| formula | space group | system | theory | result | expt. |
|---|---|---|---|---|---|
| Ta₅CN₄ | R3̄m, #166 | at a pressure of 4.5 GPa | SOGGA11 | electronic density of states near the Fermi level (within about 0.2 eV) 0.350 states/eV per atom | - |
| MgCu₂O₃ (magnesium copper oxide) | Pmmn, #59 | - | AM05 | V/N 9.9 Å³/atom | volume = 9.94 Å³/atom (diffraction) |
| Au₃Si (gold silicide) | Pm3̄m, #221 | - | SCAN | V/N 16.5 Å³/atom | - |
| cobalt pyrovanadate | C2/c, #15 | - | PET-OMat-S (machine-learned potential) | polycrystalline shear modulus in the Voigt-Reuss-Hill approximation 31.84 GPa; E_VRH 84.27 GPa; isotropic Poisson ratio (VRH) 0.323; longitudinal acoustic velocity (polycrystalline average) 5.809 km s⁻¹; transverse elastic wave velocity in the polycrystal 2.969 km s⁻¹; Debye temperature from elastic wave velocities 412.2 K | - |